B1WC gives cristobalite-type AlPO4 (I-4) (-3% biaxial strain in the (001) plane) a volume per atom of 15.2 Å^3/atom. In experiments on unstrained AlPO4 (P3221), the volume is 12.88 Å³/atom (298 K, diffraction).